Relaxed structures from a DFT study of interstitial N in PbZrO3 (Pbam)

They can include metastable forms and reference structures, such as a clean host or a free molecule. Learned potentials proposed many of the starting structures, and made any amorphous part.

A periodic cell (NO48Pb16Zr16, charge +4, atomic moments summing to 0.8 μB), relaxed in r2SCAN with forces of up to 0.40 eV/Å left:
81
Lattice="-5.9157 0 8.2202 5.9157 0 8.2202 0 11.8259 0" pbc="T T T"
O 0.021 2.946 1.713
O -0.218 9.014 1.929
Zr -1.323 1.469 2.063
Zr 1.432 4.447 2.134
Zr -1.423 7.351 2.052
O 0.115 5.996 2.25
O -0.064 11.773 2.369
O -1.735 1.865 4.031
Pb 1.781 7.496 3.964
Pb -1.149 10.228 3.964
Pb -1.714 4.603 4.15
O -1.591 7.64 4.133
O 1.275 10.039 4.108
Pb 1.641 1.423 4.247
O 1.51 3.916 4.158
O 3.052 5.808 5.815
Zr -1.695 1.331 5.927
O -2.864 5.824 5.901
O -0.167 11.788 5.85
O 2.788 0.117 6.133
Zr 1.567 4.541 6.144
O 0.013 5.867 6.06
Zr 1.475 10.334 6.137
O -3.097 0.009 6.185
Zr -1.392 7.362 6.192
O -3.186 8.68 6.276
O 2.752 8.748 6.371
O -0.163 8.995 6.535
O 0.058 2.728 6.607
O -2.891 2.936 6.592
O 2.887 2.856 6.656
N 0.098 2.315 7.844
O -0.921 1.549 8.128
O 4.436 1.062 8.207
Pb 2.193 1.2 8.236
Pb -4.367 1.696 8.22
Pb -1.886 4.541 8.243
O -4.218 4.83 8.228
O 1.709 4.859 8.23
O -1.832 7.111 8.238
O 4.173 7.091 8.213
Pb -4.233 7.432 8.212
Pb 1.729 7.46 8.222
Pb 4.692 10.209 8.234
Pb -1.172 10.334 8.17
O -4.751 10.524 8.22
O 1.215 10.855 8.225
Pb 4.164 4.401 8.299
O 2.839 2.791 9.825
O -2.95 2.928 9.834
O -0.175 9.025 9.893
O 2.759 8.73 10.105
Zr 1.421 4.474 10.237
O -3.197 8.675 10.156
Zr -4.368 10.383 10.227
O -3.02 0.073 10.314
O 2.834 0.084 10.293
Zr -1.412 7.43 10.263
Zr 1.486 10.323 10.307
Zr -1.501 1.519 10.43
O 0.01 2.946 10.506
O 3.117 5.714 10.539
O 0.018 5.944 10.524
O -0.102 0.004 10.631
O -2.854 5.782 10.628
Pb 1.506 1.615 11.977
Pb -1.462 4.651 12.222
O 1.772 4.077 12.335
O -1.623 7.71 12.31
O 1.226 9.973 12.318
O -1.86 1.782 12.386
Pb -1.196 10.384 12.366
Pb 1.784 7.471 12.456
O -0.129 11.751 14.039
O 0.059 5.964 14.112
Zr -1.344 1.498 14.361
Zr 1.443 4.465 14.364
Zr -1.438 7.392 14.373
Zr 1.466 10.314 14.397
O 0.069 2.919 14.629
O -0.205 8.982 14.587

A periodic cell (NO48Pb16Zr16, charge -1), relaxed in r2SCAN:
81
Lattice="-5.9157 0 8.2202 5.9157 0 8.2202 0 11.8259 0" pbc="T T T"
O 0.224 2.783 1.83
O -0.157 8.976 1.789
Zr 1.445 4.417 2.058
O 0.002 5.888 2.112
Zr -1.412 7.343 2.06
O 0.024 11.82 2.392
Pb 1.21 1.402 4.003
O -1.266 1.842 4.088
O 1.553 4.147 4.127
Pb 1.809 7.307 4.119
O -1.638 7.724 4.094
O 1.374 9.958 4.087
Pb -1.131 10.305 4.117
Pb -1.776 4.311 4.173
O 0.061 0.001 5.637
O -2.999 5.964 5.802
O 2.906 5.974 5.844
O -0.024 5.87 6.049
O -2.928 11.807 5.975
O 2.968 11.819 5.989
Zr -1.464 1.423 6.145
O -2.69 3.187 6.102
Zr 4.384 1.45 6.151
Zr 1.442 4.432 6.16
Zr -1.416 7.344 6.155
Zr -4.355 10.321 6.158
Zr 1.543 10.342 6.157
O 3.187 3.119 6.321
O -0.188 9.01 6.295
O -3.122 8.724 6.427
O 2.82 8.77 6.441
O 0.175 2.835 6.505
N -0.911 0.751 8.21
O 4.697 1.177 8.213
Pb -4.726 1.464 8.215
Pb 1.312 1.519 8.212
O -2.005 1.752 8.213
Pb -1.669 4.282 8.218
Pb 4.203 4.383 8.212
O -4.077 4.6 8.213
O 1.841 4.756 8.212
O 4.152 7.03 8.213
O -1.74 7.056 8.213
Pb -4.126 7.381 8.224
Pb 1.804 7.413 8.219
Pb -1.282 10.179 8.217
Pb 4.711 10.229 8.218
O -4.701 10.672 8.212
O 1.16 10.653 8.213
O 0.181 2.829 9.919
O -3.11 8.736 9.998
O 2.834 8.786 9.974
O 3.193 3.127 10.104
O -0.174 8.997 10.125
Zr -1.466 1.423 10.279
Zr 4.381 1.45 10.273
O -2.681 3.202 10.318
Zr 1.442 4.434 10.265
Zr -1.416 7.344 10.276
Zr -4.357 10.322 10.272
Zr 1.541 10.341 10.273
O 2.955 0.006 10.437
O -0.043 5.851 10.37
O -2.937 11.817 10.447
O -3.013 5.976 10.617
O 2.891 5.989 10.578
O 0.052 11.824 10.789
O -1.268 1.845 12.335
O 1.55 4.151 12.296
Pb -1.774 4.312 12.256
Pb 1.807 7.305 12.327
O -1.634 7.721 12.333
O 1.377 9.957 12.34
Pb -1.131 10.306 12.328
Pb 1.213 1.398 12.416
O 0.031 11.822 14.027
O 0.02 5.9 14.311
Zr 1.449 4.412 14.37
Zr -1.409 7.34 14.371
O 0.218 2.789 14.598
O -0.169 8.986 14.628

A periodic cell (NO48Pb16Zr16, charge +5), relaxed in HSE06 with forces of up to 0.36 eV/Å left:
81
Lattice="-5.9157 0 8.2202 5.9157 0 8.2202 0 11.8259 0" pbc="T T T"
O 0.379 2.622 1.767
O -0.141 9.018 1.8
Zr 1.393 4.553 1.972
Zr -1.386 7.393 2.025
O -0.07 5.845 2.294
O -0.073 11.797 2.461
Pb 1.429 1.46 3.859
O 1.713 3.987 4.03
Pb -1.115 10.276 4.025
O -1.572 1.916 4.124
Pb -1.731 4.669 4.095
O -1.638 7.633 4.098
O 1.307 10.025 4.103
Pb 1.817 7.513 4.246
O -3.115 0.209 5.915
O -2.922 5.809 5.914
O 2.986 5.84 5.863
Zr -1.35 1.398 6.024
Zr 1.454 4.41 6.045
O -0.091 11.736 5.968
O 2.962 11.808 6.024
Zr 4.338 1.424 6.082
O -0.019 5.863 6.061
Zr -1.431 7.396 6.139
Zr -4.353 10.398 6.129
Zr 1.554 10.355 6.185
O 2.77 8.683 6.265
O -3.096 8.819 6.397
O -0.12 8.915 6.391
O 0.089 2.856 6.459
O 3.048 2.977 6.535
O -2.774 2.978 7.075
O 4.697 1.111 8.218
O -1.891 1.347 8.219
Pb -5.011 1.378 8.216
Pb 1.524 1.798 8.219
N -2.884 2.264 8.218
Pb 4.051 4.445 8.217
O 1.612 4.639 8.217
Pb -1.071 4.725 8.217
O -4.507 4.894 8.217
O 4.16 7.145 8.218
O -1.721 7.158 8.218
Pb -4.108 7.474 8.22
Pb 1.743 7.469 8.222
Pb -1.106 10.108 8.22
Pb 4.678 10.258 8.221
O 1.301 10.47 8.218
O -4.754 11 8.218
O -2.775 2.978 9.363
O 3.05 2.98 9.901
O 0.09 2.855 9.977
O -3.091 8.824 10.036
O -0.118 8.913 10.043
O 2.774 8.688 10.17
Zr -1.431 7.396 10.297
Zr -4.352 10.398 10.308
Zr 1.554 10.355 10.252
Zr -1.349 1.398 10.414
Zr 4.338 1.425 10.354
Zr 1.453 4.411 10.39
O -0.021 5.862 10.373
O 2.958 11.812 10.411
O -3.116 0.211 10.523
O -2.926 5.813 10.521
O -0.092 11.736 10.467
O 2.983 5.843 10.572
Pb 1.819 7.516 12.196
O -1.571 1.918 12.313
Pb -1.73 4.671 12.338
O -1.639 7.635 12.338
O 1.307 10.027 12.333
O 1.712 3.988 12.405
Pb -1.116 10.274 12.414
Pb 1.43 1.459 12.578
O -0.07 11.798 13.975
O -0.067 5.849 14.141
Zr -1.387 7.394 14.413
Zr 1.393 4.553 14.463
O -0.145 9.021 14.633
O 0.38 2.623 14.667

A periodic cell (NO48Pb16Zr16, charge +4, net moment 1 μB), relaxed in HSE06 with forces of up to 0.32 eV/Å left:
81
Lattice="-5.9157 0 8.2202 5.9157 0 8.2202 0 11.8259 0" pbc="T T T"
O 0.494 2.744 1.765
O -0.21 9.035 1.803
Zr 1.501 4.769 2.139
Zr -1.437 7.416 2.057
O -0.007 5.969 2.206
O -0.018 11.798 2.479
Pb -1.853 4.371 4.044
O -1.345 1.78 4.122
O 1.617 4.124 4.093
O -1.628 7.696 4.114
O 1.318 10.013 4.132
Pb -1.122 10.356 4.079
Pb 1.866 7.606 4.185
Pb 1.129 1.42 4.378
O 2.951 5.923 5.87
O -0.105 11.763 5.851
O -2.951 5.912 5.975
O 2.798 0.114 6.063
Zr 4.277 1.435 6.112
Zr 1.417 4.469 6.123
Zr -1.416 7.406 6.122
Zr -1.555 1.516 6.194
Zr -4.45 4.495 6.237
O -0.077 5.829 6.209
Zr 1.51 10.333 6.218
O -3.203 0.207 6.296
O 0.244 2.747 6.343
O 3.219 3.151 6.337
O 2.811 8.757 6.331
O -2.744 3.134 6.397
O -0.116 8.947 6.401
O -3.033 8.842 6.473
Pb -4.817 1.099 7.569
Pb -1.688 4.633 7.984
O -1.163 1.196 8.245
O 4.813 1.23 8.225
Pb 1.183 1.542 8.223
Pb 4.125 4.362 8.24
O 1.788 4.662 8.229
O -1.743 7.118 8.249
O 4.133 7.11 8.227
Pb 1.765 7.37 8.171
Pb -4.116 7.512 8.209
Pb 4.715 10.242 8.213
Pb -1.227 10.278 8.16
O 1.18 10.639 8.24
O -4.748 10.811 8.248
O -4.135 4.789 8.283
N -4.38 2.058 9.641
O -3.281 2.67 9.893
O 3.237 3.083 10.141
O -3.199 8.697 10.131
O 2.698 8.661 10.11
O 0.147 2.837 10.153
O -0.269 9.099 10.16
Zr -1.413 1.306 10.297
Zr 4.359 1.341 10.287
Zr 1.418 4.45 10.27
Zr -1.388 7.379 10.28
Zr 1.541 10.331 10.257
Zr -4.381 10.397 10.308
O 0.13 6.024 10.412
O 2.971 11.787 10.376
O -2.79 11.645 10.455
O 0.051 0.014 10.612
O -2.797 5.835 10.625
O 2.973 5.892 10.623
Pb 1.798 7.305 12.145
Pb -1.216 10.252 12.144
Pb 1.156 1.647 12.276
O -1.35 1.802 12.329
O 1.337 10.03 12.329
O 1.644 4.133 12.356
O -1.618 7.745 12.355
Pb -1.704 4.511 12.578
O -0.1 5.79 14.23
O -0.035 11.821 14.201
Zr 1.491 10.22 14.292
Zr -1.4 7.364 14.418
O 0.319 2.711 14.562
O -0.074 8.929 14.717

A periodic cell (NO48Pb16Zr16, charge +3), relaxed in HSE06 with forces of up to 0.17 eV/Å left:
81
Lattice="-5.9157 0 8.2202 5.9157 0 8.2202 0 11.8259 0" pbc="T T T"
O -0.278 9.116 1.905
O 0.232 2.577 2.033
N 0.916 1.53 2.145
O -0.045 5.843 2.143
Zr -1.402 7.359 2.057
O 0.218 0.491 2.201
O -1.49 1.692 4.048
O 1.641 4.145 4.121
Pb -1.857 4.467 4.088
O -1.614 7.743 4.108
O 1.26 10.134 4.089
Pb -1.143 10.087 4.229
Pb 1.844 7.417 4.258
Pb 1.556 1.567 4.767
O -2.921 5.883 5.819
O 2.987 5.879 5.859
O 0.037 0.043 5.98
Zr -1.513 1.431 6.039
O 0.036 5.975 6.006
O 2.919 0.039 6.082
Zr -4.415 10.269 6.14
O -2.994 0 6.214
O 3.084 3.044 6.245
Zr 1.379 4.513 6.179
Zr -1.438 7.348 6.196
O -0.242 9.052 6.23
Zr 1.528 10.34 6.193
Zr 4.434 1.448 6.308
O 0.18 2.82 6.315
O 2.742 8.702 6.33
O -2.841 2.997 6.436
O -3.133 8.729 6.379
Pb -4.404 1.324 7.658
O -1.272 1.25 8.237
Pb -1.79 4.226 8.196
Pb 4.094 4.46 8.185
O -4.134 4.755 8.235
O 1.772 4.762 8.224
O -1.753 7.127 8.235
O 4.118 7.094 8.231
Pb -4.131 7.389 8.156
Pb 1.769 7.456 8.239
Pb -1.245 10.349 8.188
Pb 4.747 10.259 8.189
O 1.154 10.498 8.225
O 4.613 1.298 8.316
Pb 1.025 1.454 8.345
O -4.742 10.61 8.266
O 0.136 2.846 10.126
O -2.776 3.126 10.064
O 3.085 3.169 10.076
O -3.174 8.672 10.084
O 2.699 8.654 10.12
O -0.318 9.092 10.181
Zr -1.644 1.442 10.299
Zr 4.028 1.472 10.278
Zr 1.362 4.47 10.293
Zr -4.344 4.595 10.328
Zr -1.414 7.361 10.285
Zr -4.307 10.23 10.263
Zr 1.481 10.286 10.28
O 2.885 11.741 10.343
O 0.079 6.019 10.429
O -2.823 11.619 10.383
O 0.02 0.058 10.528
O -2.952 5.95 10.642
O 2.984 5.909 10.661
Pb 1 1.515 12.246
Pb 1.806 7.35 12.239
Pb -1.209 10.299 12.157
O 1.627 4.155 12.335
O 1.267 10.071 12.349
O -1.383 1.708 12.356
O -1.649 7.749 12.352
Pb -1.792 4.323 12.496
O 0.09 0.095 14.269
O 0.001 5.919 14.3
Zr 1.41 4.462 14.392
Zr -1.398 7.379 14.377
O 0.13 2.879 14.531
O -0.179 8.99 14.672

A periodic cell (NO48Pb16Zr16, charge +2, net moment 1 μB), relaxed in HSE06 with forces of up to 0.13 eV/Å left:
81
Lattice="-5.9157 0 8.2202 5.9157 0 8.2202 0 11.8259 0" pbc="T T T"
O 0.249 2.748 1.947
O -0.172 8.972 1.861
Zr 1.446 4.447 2.013
Zr -1.382 7.291 2.017
O -0.013 5.837 2.175
O 0 11.767 2.233
Pb -1.417 10.248 3.531
Pb 1.146 1.675 3.946
Pb -1.838 4.407 3.988
O -1.262 1.673 4.1
O 1.631 4.041 4.091
Pb 1.852 7.372 4.103
O -1.646 7.665 4.07
O 1.488 10.066 4.102
O -2.931 5.849 5.777
O 2.951 5.87 5.761
O -3.13 0.2 6.019
O 0.039 5.943 6.034
O -0.217 11.366 5.956
O 2.979 0.028 6.074
Zr -1.589 1.523 6.149
Zr 4.404 1.474 6.138
Zr 1.409 4.434 6.14
Zr -1.525 7.249 6.105
Zr -4.278 10.348 6.126
N -1.009 10.282 6.125
Zr 1.756 10.323 6.13
O -0.243 9.166 6.208
O 0.26 2.697 6.309
O -2.735 3.104 6.339
O 3.196 3.11 6.328
O 2.784 8.641 6.336
O -3.175 8.639 6.355
Pb 4.865 10.317 8.101
O -1.179 1.167 8.165
O 4.76 1.272 8.189
Pb -4.678 1.45 8.216
Pb 1.173 1.523 8.227
Pb 4.129 4.339 8.179
Pb -1.774 4.383 8.244
O -4.151 4.667 8.184
O 1.789 4.692 8.186
O -1.769 7.041 8.186
O 4.144 7.062 8.191
Pb 1.807 7.409 8.249
Pb -4.126 7.525 8.222
O 1.287 10.496 8.156
O -4.654 10.553 8.172
Pb -1.371 10.464 8.7
O 0.182 2.805 9.972
O -2.769 3.065 10.031
O -3.079 8.758 9.988
O 3.17 3.076 10.057
O 2.819 8.716 10.129
O -0.106 8.899 10.129
Zr 4.391 1.452 10.226
Zr 1.532 10.351 10.169
O -2.919 11.815 10.235
Zr -1.497 1.509 10.284
Zr 1.406 4.415 10.256
Zr -1.399 7.333 10.254
Zr -4.352 10.366 10.33
O -0.001 5.862 10.36
O -0.057 11.71 10.413
O 3.017 11.764 10.358
O -2.968 5.886 10.607
O 2.954 5.89 10.571
Pb 1.807 7.464 12.177
O -1.297 1.725 12.3
O 1.666 4.052 12.291
O -1.639 7.65 12.309
O 1.389 10.062 12.3
Pb -1.812 4.447 12.369
Pb -1.025 10.278 12.391
Pb 1.204 1.479 12.51
O -0.028 11.74 14.08
O -0.035 5.822 14.218
Zr -1.379 7.324 14.349
Zr 1.424 4.439 14.351
O 0.295 2.721 14.467
O -0.164 8.966 14.517

A periodic cell (NO48Pb16Zr16, charge +1, net moment 2 μB), relaxed in HSE06 with forces of up to 0.43 eV/Å left:
81
Lattice="-5.9157 0 8.2202 5.9157 0 8.2202 0 11.8259 0" pbc="T T T"
O -0.238 8.948 1.741
O 0.216 2.815 1.829
Zr 1.412 4.472 2.033
Zr 1.279 10.174 2.034
O -0.037 5.896 2.148
O 0.005 0.006 2.374
Pb 1.041 1.604 4.139
O -1.359 1.804 4.103
O 1.632 4.164 4.085
Pb -1.843 4.395 4.073
Pb 1.832 7.364 4.124
O -1.636 7.748 4.091
O 1.228 9.95 4.1
Pb -1.199 10.388 4.253
O 0.013 0.027 5.807
O -2.939 5.912 5.81
O 2.976 5.912 5.788
O 0.034 5.959 6.028
O 2.992 11.814 6.014
Zr 4.389 1.501 6.104
Zr -1.404 7.378 6.135
Zr 1.545 10.373 6.113
O -2.921 11.807 6.059
Zr -1.547 1.497 6.186
Zr 1.429 4.482 6.151
Zr -4.369 10.373 6.19
O 0.199 2.844 6.305
O -3.181 8.714 6.324
O 2.755 8.738 6.349
O -0.229 9.049 6.346
O -2.79 3.09 6.363
O 3.113 3.066 6.373
Pb 1.289 1.526 8.066
Pb 4.636 10.326 8.086
O -1.087 1.241 8.19
O 4.713 1.185 8.185
Pb -4.773 1.577 8.196
Pb 4.156 4.345 8.195
Pb -1.797 4.433 8.174
O -4.128 4.755 8.196
O 1.798 4.764 8.201
O -1.784 7.109 8.194
O 4.112 7.077 8.198
Pb -4.124 7.429 8.19
Pb 1.765 7.508 8.198
Pb -1.142 10.289 8.214
O -4.823 10.607 8.187
O 1.204 10.658 8.182
N -2.973 0.024 9.846
O 0.293 2.852 9.982
O 2.766 8.757 10.009
O -0.181 9.014 10.039
O -2.706 3.123 10.067
O 3.203 3.138 10.053
O -3.166 8.771 10.05
Zr -1.276 1.675 10.244
Zr 4.371 1.452 10.254
Zr 1.456 4.529 10.255
Zr 4.438 7.34 10.265
Zr -1.425 7.404 10.259
Zr 1.55 10.379 10.26
O 2.928 0.042 10.367
O -0.038 5.897 10.366
O -0.017 0.008 10.605
O -2.974 5.941 10.577
O 2.938 5.937 10.634
O -2.952 0.038 11.099
O -1.205 1.911 12.315
O 1.634 4.1 12.306
Pb -1.827 4.507 12.263
O -1.632 7.689 12.312
O 1.362 10.048 12.323
Pb 1.209 1.435 12.38
Pb 1.833 7.447 12.409
Pb -1.051 10.261 12.387
O 0.029 0.028 14.017
O 0.042 5.962 14.241
Zr 1.412 4.457 14.346
Zr -1.418 7.359 14.38
O -0.235 9.041 14.518
O 0.172 2.857 14.616

A periodic cell (NO48Pb16Zr16, net moment 1 μB), relaxed in HSE06 with forces of up to 0.38 eV/Å left:
81
Lattice="-5.9157 0 8.2202 5.9157 0 8.2202 0 11.8259 0" pbc="T T T"
O 0.183 2.845 1.807
O -0.195 9.008 1.805
Zr 1.405 4.471 2.033
Zr -1.428 7.38 2.044
Zr 1.453 10.327 2.045
O -0.009 5.927 2.152
O 0.015 0.026 2.38
O -1.357 1.808 4.094
O 1.644 4.174 4.081
Pb -1.841 4.431 4.107
Pb 1.833 7.384 4.086
O -1.635 7.75 4.096
O 1.224 9.941 4.115
Pb -1.133 10.349 4.143
Pb 1.07 1.566 4.171
O -0.002 0.015 5.782
O -2.953 5.926 5.772
O 2.958 5.932 5.815
O 2.963 0.011 5.971
O -0.001 5.934 6.026
O -2.952 0.009 6.111
Zr 4.378 1.479 6.125
Zr 1.423 4.489 6.141
Zr -1.411 7.388 6.15
Zr 1.543 10.376 6.128
Zr -1.549 1.481 6.165
Zr -4.366 10.373 6.166
O 0.219 2.84 6.277
O 3.148 3.099 6.348
O -2.762 3.113 6.362
O -3.161 8.733 6.362
O 2.764 8.752 6.354
O -0.205 9.019 6.383
O 4.713 1.186 8.19
O -1.07 1.295 8.163
Pb -4.775 1.538 8.208
Pb 1.223 1.577 8.16
Pb 4.136 4.347 8.197
Pb -1.785 4.39 8.216
O -4.124 4.748 8.2
O 1.775 4.729 8.2
O -1.783 7.1 8.199
O 4.146 7.119 8.199
Pb -4.122 7.466 8.23
Pb 1.79 7.501 8.199
Pb -1.145 10.308 8.217
Pb 4.694 10.266 8.164
O -4.846 10.566 8.16
O 1.201 10.674 8.189
N -2.966 0.024 9.712
O 0.217 2.828 10.035
O 3.163 3.112 10.035
O 2.777 8.762 10.018
O -0.167 8.998 10.021
O -2.742 3.114 10.077
O -3.143 8.772 10.051
Zr -1.45 1.522 10.263
Zr 4.369 1.463 10.262
Zr 1.428 4.476 10.26
Zr -1.407 7.385 10.258
Zr 1.549 10.382 10.262
O 2.947 0.025 10.363
O -0.018 5.9 10.372
O -2.972 5.944 10.563
O 2.948 5.937 10.623
O -0.022 11.824 10.599
O -2.956 0.019 11.07
Pb 1.14 1.493 12.336
O -1.219 1.919 12.334
O 1.637 4.106 12.315
Pb -1.829 4.442 12.271
O -1.64 7.688 12.303
O 1.356 10.05 12.313
Pb 1.842 7.407 12.357
Pb -1.073 10.284 12.399
O 0.01 0.023 14.002
O 0.022 5.935 14.246
Zr 1.416 4.459 14.368
Zr -1.416 7.358 14.362
O -0.227 9.023 14.497
O 0.192 2.85 14.615

A periodic cell (NO48Pb16Zr16, charge -1), relaxed in HSE06:
81
Lattice="-5.9157 0 8.2202 5.9157 0 8.2202 0 11.8259 0" pbc="T T T"
O -0.173 8.989 1.746
O 0.181 2.821 1.944
Zr 1.4 4.484 2.064
O 0.026 5.959 2.149
Zr -1.435 7.382 2.061
Zr 1.476 10.411 2.069
O -0.051 0.005 2.573
Pb 1.81 7.551 4.032
Pb 1.085 1.535 4.094
O -1.372 1.834 4.135
O 1.639 4.137 4.125
Pb -1.862 4.525 4.11
O -1.566 7.632 4.093
O 1.272 10.004 4.131
Pb -1.16 10.427 4.213
O -0.03 11.823 5.842
O 3.025 5.833 5.898
O -2.91 5.854 5.859
O -2.988 0.021 6.014
O 2.963 11.822 6.027
O -0.005 5.938 6.122
O -3.225 8.641 6.111
Zr -1.57 1.498 6.169
Zr 4.36 1.485 6.169
Zr 1.399 4.494 6.161
Zr -1.434 7.402 6.163
Zr 1.55 10.384 6.168
O 2.733 8.711 6.321
O 0.157 2.854 6.413
O 3.084 3.039 6.449
O -2.805 3.089 6.417
O -0.217 9.032 6.374
O -1.217 1.199 8.228
O 4.763 1.201 8.229
Pb -4.676 1.627 8.224
Pb 1.162 1.635 8.222
Pb -1.832 4.401 8.219
Pb 4.07 4.389 8.222
O -4.183 4.724 8.227
O 1.749 4.747 8.228
O 4.084 7.123 8.228
O -1.831 7.274 8.227
Pb -4.204 7.54 8.221
Pb 1.758 7.471 8.227
O -3.925 10.072 8.226
Pb -1.147 10.325 8.226
Pb 4.639 10.267 8.229
O 1.228 10.598 8.227
N -5 11.046 8.227
O 0.166 2.845 10.048
O 3.095 3.048 10.015
O -2.796 3.096 10.04
O 2.738 8.717 10.135
O -0.212 9.029 10.08
Zr -1.571 1.498 10.284
Zr 4.36 1.482 10.284
Zr 1.397 4.495 10.29
O -0.016 5.929 10.335
Zr -1.435 7.405 10.291
O -3.216 8.65 10.35
Zr 1.549 10.382 10.287
O -2.995 0.027 10.441
O 2.954 0.004 10.43
O 3.014 5.843 10.561
O -2.919 5.862 10.602
O -0.032 11.821 10.62
Pb -1.161 10.43 12.248
Pb 1.085 1.532 12.344
O -1.374 1.834 12.32
O 1.637 4.139 12.329
Pb -1.86 4.527 12.326
O 1.273 10.001 12.324
Pb 1.808 7.55 12.422
O -1.564 7.628 12.363
O -0.048 0.008 13.883
O 0.04 5.972 14.312
Zr 1.4 4.483 14.387
Zr -1.434 7.382 14.394
Zr 1.476 10.414 14.384
O 0.169 2.832 14.517
O -0.177 8.994 14.71

A periodic cell (NO48Pb16Zr16, charge -2, net moment 1 μB), relaxed in HSE06 with forces of up to 0.10 eV/Å left:
81
Lattice="-5.9157 0 8.2202 5.9157 0 8.2202 0 11.8259 0" pbc="T T T"
O 0.198 2.796 1.838
O -0.143 8.914 1.754
O -0.108 5.829 2.01
Zr 1.431 4.444 2.095
Zr -1.439 7.348 2.084
O -0.045 11.805 2.319
Pb 1.103 1.52 4.13
O -1.235 1.836 4.131
O 1.226 4.194 4.146
O -1.652 7.686 4.107
O 1.311 10.02 4.109
Pb -1.654 4.216 4.152
Pb 1.845 7.349 4.151
Pb -1.139 10.352 4.287
O 0.017 0.01 5.747
O 2.876 5.96 5.837
O -2.753 3.191 5.933
O -3.026 5.974 5.852
O -2.898 11.759 6.021
O 2.955 11.822 5.985
O 3.111 3.096 6.133
O -0.021 5.918 6.146
Zr 4.365 1.464 6.163
Zr 1.44 4.472 6.171
Zr -1.433 7.336 6.181
Zr -4.379 10.357 6.164
Zr 1.557 10.372 6.169
Zr -1.548 1.459 6.324
O -3.181 8.725 6.329
O -0.24 9.043 6.273
O 2.764 8.744 6.392
O 0.143 2.835 6.528
O -0.753 0.703 8.232
O 4.441 1.373 8.223
Pb -4.736 1.511 8.234
Pb 1.324 1.591 8.229
N -2.398 2.01 8.233
Pb -1.737 4.227 8.242
O -4.118 4.506 8.225
O 1.844 4.628 8.225
O 4.097 7.062 8.218
O -1.761 7.26 8.229
Pb -1.189 10.177 8.244
O 1.223 10.514 8.223
O -4.683 10.566 8.224
Pb 4.2 4.364 8.331
Pb -4.131 7.493 8.277
Pb 1.807 7.488 8.257
Pb 4.769 10.189 8.261
O 0.176 2.809 9.931
O 2.842 8.814 10.001
Zr -1.552 1.458 10.144
O -3.129 8.783 10.086
O -0.172 8.981 10.146
Zr 4.367 1.436 10.294
O 3.181 3.167 10.259
Zr 1.414 4.49 10.289
O -0.107 5.848 10.317
Zr -1.441 7.355 10.298
Zr -4.38 10.366 10.309
Zr 1.544 10.359 10.298
O 2.884 0.06 10.442
O -2.951 11.814 10.442
O -2.726 3.237 10.519
O 2.816 6.022 10.547
O -3.102 6.032 10.57
O -0.019 11.804 10.711
Pb 1.096 1.487 12.315
O -1.229 1.843 12.31
Pb -1.636 4.224 12.32
O 1.279 4.203 12.299
O 1.327 10.01 12.346
Pb -1.129 10.382 12.28
Pb 1.831 7.335 12.429
O -1.664 7.693 12.35
O -0.01 11.824 14.066
Zr 1.435 4.427 14.371
O 0.003 5.923 14.368
Zr -1.421 7.337 14.39
O 0.167 2.823 14.596
O -0.2 8.97 14.658

A periodic cell (NO48Pb16Zr16, charge -3), relaxed in HSE06:
81
Lattice="-5.9157 0 8.2202 5.9157 0 8.2202 0 11.8259 0" pbc="T T T"
O -0.089 8.871 1.826
O 0.234 2.694 2.071
Zr 1.406 4.446 2.108
Zr -1.424 7.349 2.115
Zr 1.49 10.316 2.141
O -0.096 5.797 2.242
O -0.173 11.657 2.29
O -1.69 1.661 4.092
Pb -1.865 4.408 4.076
O 1.339 10.034 4.144
Pb 1.294 1.694 4.228
O 1.733 4.066 4.168
O -1.616 7.676 4.16
Pb -1.151 10.351 4.331
Pb 1.821 7.341 4.36
O -2.941 5.867 5.849
O 3.005 5.858 5.779
O -0.029 11.774 5.844
O 0.126 2.77 5.915
O 0.102 5.974 6.142
Zr 4.409 1.412 6.234
Zr -1.517 1.466 6.173
Zr -1.403 7.364 6.213
Zr -4.369 10.384 6.189
Zr 1.515 10.381 6.234
O -2.873 11.697 6.157
O 2.997 11.717 6.185
O 2.699 8.643 6.28
O -0.238 9.008 6.271
O -2.833 3.031 6.439
Zr 1.411 4.396 6.444
O -3.212 8.683 6.386
O 3.081 3.049 6.541
O -1.241 1.243 8.236
O 0.489 3.749 8.221
Pb 4.302 4.288 8.248
O -4.42 4.591 8.244
O -1.766 7.153 8.244
O 4.234 7.231 8.244
O -4.77 10.58 8.228
O 4.773 1.239 8.254
Pb -1.786 4.349 8.282
O 2.273 5.228 8.256
Pb -4.107 7.511 8.287
Pb 1.78 7.509 8.279
Pb 4.762 10.241 8.306
O 1.177 10.449 8.261
Pb 1.121 1.557 8.488
Pb -1.218 10.354 8.476
Pb -4.527 1.411 8.551
O 3.182 3.107 9.943
O -2.831 3.028 10.009
O -3.068 8.804 10.02
Zr 1.404 4.41 10.079
O -0.106 8.841 10.106
O 2.846 8.775 10.143
O -3.177 0.083 10.163
O 2.776 0.074 10.326
Zr 4.365 1.374 10.308
Zr -1.417 7.334 10.327
Zr 1.51 10.308 10.346
Zr -1.498 1.469 10.395
O -0.019 5.838 10.354
N 0.27 2.578 10.475
O -3.002 5.878 10.544
O -0.272 11.544 10.476
O 2.932 5.932 10.734
Pb 1.339 1.725 12.285
O 1.748 4.084 12.313
O -1.647 7.66 12.346
O -1.829 1.637 12.403
Pb -1.852 4.364 12.433
Pb 1.835 7.273 12.412
O 1.284 10.04 12.371
Pb -1.149 10.333 12.514
O -0.072 11.765 14.088
O 0.057 5.938 14.21
O 0.048 2.881 14.295
Zr 1.407 4.385 14.416
Zr -1.394 7.331 14.423
O -0.244 9.009 14.556
